Formula	Symmetry	Case	observed	Functional	Remark	Result
tetragonal ZrPd3	I4/mmm	-	ZrPd3 (P63/mmc): volume = 15.74 Å³/atom (diffraction)	hybrid DFT (HSE06)	-	V/N 16.0 Å^3/atom
orthorhombic BeZn2O3	Imm2	-	-	PBEsol on HSE06 bands with spin–orbit coupling	-	direction-averaged μ_e at 300 K 207.1 cm²/Vs
wurtzite BP	-	+0.8% uniaxial strain along [11-20]	unstrained BP (F-43m): volume = 11.77 Å³/atom (diffraction)	PET-OMat-S (machine-learned potential)	-	V/N 11.8 Å^3/atom
monoclinic Be2Si2P3As	C2	-	-	DFT (r2SCAN)	-	V/N 17.2 Å^3/atom
HgCd5S4Te2	R3	-	-	PET-MAD-S 1.6+D3(BJ) (machine-learned potential)	-	E_form -0.62 eV/atom
trigonal SrNi2Sb2	P-3m1	-	-	hybrid DFT (HSE06)	-	DOS within ~0.2 eV of E_F 0.459 states/eV per atom
CdHg2ZnTe3S	Pm	-	-	hybrid DFT (HSE06)	-	V/N 31.2 Å^3/atom
trigonal CsKZn2P2	P-3m1	-	-	DFT (LDA)	-	theoretical band gap 0.58 eV
SnGe	P-3m1	-	-	SCAN	-	DOS within ~0.2 eV of E_F 0.213 states/eV per atom; average band velocity magnitude at E_F 4.492 10⁵ m/s
InAl2NAs2	P3m1	-	-	DFT (LDA)	-	V/N 19.7 Å^3/atom
monoclinic Ca3Al2GaSi2NbO14	C2	-	-	DFT (r2SCAN)	-	E_form -3.14 eV/atom
orthorhombic Ga4S4TeSe	Imm2	-	-	hybrid DFT (HSE06)	-	average electron effective mass 0.44 m₀
RhCuAl4	R-3m	-	-	DFT (r2SCAN)	-	ρ_ph(300 K) in the ab plane 8.547 μΩ-cm; phonon-limited resistivity along the c axis at 300 K 11.03 μΩ-cm; electron-phonon coupling constant λ 0.391; conduction-electron mean free path at 300 K 11.68 nm
tetragonal CaMgAu2Sn	I-4m2	-	-	DFT-PBEsol	-	V/N 22.6 Å^3/atom
BaIrGe	P4/nmm	-	-	DFT (r2SCAN)	without LO-TO splitting	highest-frequency Γ mode without LO–TO splitting 240 cm-1
rhombohedral Hf2SnSe6	R-3	-	-	MS-B86bl	doubtful: it includes the strain energy of another functional's geometry	E_form -0.92 eV/atom
tetragonal MgZnO2	P-4m2	at 3 GPa	MgZnO2 (alloy, P63mc): band gap = 4.5 eV (film)	DSH	-	theoretical lowest direct band-gap energy E_dir 5.197 eV
triclinic PdPtSn2S8	P-1	+3.6% biaxial strain in the (100) plane	-	PET-MAD-S 1.6+D3(BJ) (machine-learned potential)	-	lowest q = 0 optical phonon frequency ν_opt (minus sign if imaginary) 78.49 cm-1
orthorhombic Ca2MgAsSb	Cmc21	at 2 GPa	-	DFT (r2SCAN)	-	lowest q = 0 optical phonon frequency ν_opt (minus sign if imaginary) 65.01 cm-1; average high-frequency dielectric constant 8.486; isotropically averaged refractive index n(λ → ∞) 2.913
rhombohedral Ni2PtAg3Bi6	R-3	+1% biaxial strain in the (0001) plane	-	DFT (r2SCAN)	-	relative change in the (0001) interplanar spacing -1.053 %
orthorhombic WAlSe4	Cmmm	-	-	hybrid DFT (HSE06)	-	E_form -0.31 eV/atom
trigonal Ti2NiAl3	P3m1	on the lattice of Ti2AgAl3	-	DFT (r2SCAN)	without LO-TO splitting	highest-frequency Γ mode without LO–TO splitting 277 cm-1
tetragonal TaPt3Zn2	P4/mmm	-	-	hybrid DFT (HSE06)	-	E_form -0.74 eV/atom
Ga7P5As2	R3m	on the lattice of In7P5As2	-	hybrid DFT (HSE06)	-	theoretical lowest direct band-gap energy E_dir 0.175 eV
Pb3GeSn2	P3m1	-	-	WC	-	E_form 0.21 eV/atom
tetragonal YC2	I4/mmm	-	band gap = 0 eV (CaC2 type (C11a), body-centred tetragonal, a metal, no gap)	OFR2	-	theoretical band gap 0.00 eV
Nb2Pt	I4/mcm	-1.6% biaxial strain in the (001) plane	-	HISS+SOC	-	DOS within ~0.2 eV of E_F 0.566 states/eV per atom; energy relative to the unstrained structure 14.88 meV per atom; mean biaxial stress (tension positive) -8.711 GPa
L12 LaSn3	Pm-3m	-	-	hybrid DFT (HSE06)	-	average band velocity magnitude at E_F 6.792 10⁵ m/s
tetragonal RuPd2NiGe2	P-4m2	-	-	DFT-PBEsol	-	E_form -0.33 eV/atom
orthorhombic Ga3B2As5	Imm2	-	-	HSEsol	-	theoretical lowest direct band-gap energy E_dir 1.298 eV
rhombohedral SiSn	R-3m	+0.5% uniaxial strain along [0001]	-	MACE-MPA-0 (machine-learned potential)	-	energy relative to the unstrained structure 0.176 meV per atom; stress along the uniaxial loading direction (positive for tension) 0.415 GPa
trigonal In2GaNSb2	P3m1	-	-	DFT-PBEsol	-	second-order elastic constant C33 112.0 GPa; second-order elastic constant C44 20.05 GPa; free-carrier plasma energy averaged over all directions 2.144 eV; bare in-plane plasma frequency ω_p,ab 2.410 eV; intraband plasma energy for polarisation parallel to the c axis 1.474 eV; directionally averaged resistivity–mean free path product 56.23 10⁻¹⁶ Ω m²